Simulation summary

DFT (PBEsol) run on Mg3 O5 Zn2 in C2/m, no. 12, uniaxially strained by +3% along [001] finished: E_strain = 7.376 meV per atom, uniaxial stress (+ tensile, − compressive) = 8.607 GPa
SevenNet-l3i5+D3(BJ) (machine-learned potential) run on AgH4SbO4 in P2/m finished: ΔH_f = -0.8 eV/atom
PET-MAD-S 1.6 (machine-learned potential) run on ScSbGe2Te2 in P4mm, -0.5% biaxial strain in the (001) plane finished: E_strain = 0.285 meV per atom, mean biaxial stress (tension positive) = -0.380 GPa
PET-OMAD-S (machine-learned potential) run on Ta2Nb2CN3 in I4/mmm finished: ΔH_f = -1.0 eV/atom
MACE-MPA-0 (machine-learned potential) run on Ga2Al2N3As in R3m finished: Hill shear modulus = 54.49 GPa, VRH Young's modulus = 143.6 GPa, elastic stiffness c11 = 207.0 GPa, elastic stiffness c12 = 80.58 GPa, elastic stiffness c13 = 90.67 GPa, elastic stiffness c33 = 246.5 GPa
DFT (PBEsol) run on Hf3 N2 Ti1 in Amm2, no. 38, uniaxially strained by +1.2% along [001] finished: average DOS within approximately ±0.2 eV of the Fermi level = 0.440 states/eV per atom, E_strain = 1.988 meV per atom, uniaxial stress (+ tensile, − compressive) = 3.897 GPa
DFT (PBEsol) run on Hf1 O6 Pb2 Sn1 in I4mm, no. 107, using the Pb2TiSnO6 cell parameters finished: mean nearest-neighbour (NN) spacing = 2.099 Å, average Hf-site bond length (6 nearest neighbors) = 2.026 Å
SCAN run on Cr1 N1 in I4/mmm, no. 139 (remark: doubtful) finished: average DOS within approximately ±0.4 eV of the Fermi level = 0.071 states/eV per atom
DFT (PBEsol) run on Al2 As1 Sb1 in R3m, no. 160 finished: softest optical mode frequency at q = 0 (negative if unstable) = 56.44 cm-1
GW (G0W0 from PBE) run on cubic BaZrO3 finished: calculated E_g (direct) = 4.891 eV; vs measured: smallest direct gap = 4.86 eV (cubic perovskite, UV-visible transmittance)
rSCAN run on As6 Ga5 In1 in P3m1, no. 156 finished: atomic volume = 24 Å³ per atom
r2SCAN+rVV10 run on Br3 I1 Mg2 in P3m1, no. 156, at a pressure of 3 GPa finished: calculated E_g (direct) = 3.832 eV
GW (G0W0 from PBE) run on Be1 Se1 Te1 Zn1 in P3m1, no. 156 finished: calculated energy band gap = 2.2 eV
PET-OMAD-S (machine-learned potential) run on Al3 Ga1 O6 in R-3, no. 148, uniaxially strained by +2% along [11-20] finished: E_strain = 3.883 meV per atom, uniaxial stress (+ tensile, − compressive) = 7.042 GPa
DFT (PBEsol) run on Bi1 In1 Se2 Te1, 2D sheet, in-plane strain: -1%, biaxial (remark: doubtful) finished: conduction band minimum below the vacuum level = 4.8 eV
LAK run on TaNbN2 in P-6m2 finished: calculated energy band gap = 0.0 eV
DFT-LDA run on C3 Nb2 Ta1 in Immm, no. 71, biaxial ε_∥ = +1%, (001) plane finished: lattice constant a = 3.159 Å, b = 4.466 Å, cell length c = 9.325 Å, density = 10.17 g/cm3, mean nearest-neighbour (NN) spacing = 2.212 Å, shortest center-to-vertex distance in the Ta coordination polyhedron = 2.202 Å
hybrid DFT (HSE06) run on Al1 P1 S4, 2D sheet, using the CrPS4 cell parameters finished: calculated energy band gap = 3.2 eV
DFT (PBEsol) run on ThPt2Si2 in P4/nmm, -3% biaxial strain in the (001) plane, other dimensions held finished: average DOS within approximately ±0.2 eV of the Fermi level = 0.339 states/eV per atom, E_strain = 42.85 meV per atom, mean biaxial stress (tension positive) = -13.94 GPa
GFN1-xTB (tight binding) run on S2 Ti1 in P42/nmc, no. 137, at a pressure of 4 GPa (remark: doubtful) finished: atomic volume = 16 Å³ per atom; vs measured: S2 Ti1 (C2/m) at ambient pressure: volume = 39.12 Å³/atom (diffraction)
DFT-LDA run on Hf2 O8 Ti1 V1 in Pmmm, no. 47, using the TiHf2NbO8 cell parameters finished: mean nearest-neighbour (NN) spacing = 1.985 Å, average V-site bond length (6 nearest neighbors) = 1.966 Å
WC run on Li2TaNbO6 in C2 (remark: doubtful: it includes the strain energy of another functional's geometry) finished: ΔH_f = -2.6 eV/atom
DFT-LDA run on RuNi in R-3m, -1.6% biaxial strain in the (0001) plane (remark: doubtful) finished: strain along the (0001) plane normal = 1.036 %
HSE06@PBE run on cubic double perovskite Cs2NaBiI6 finished: calculated E_g (direct) = 3.244 eV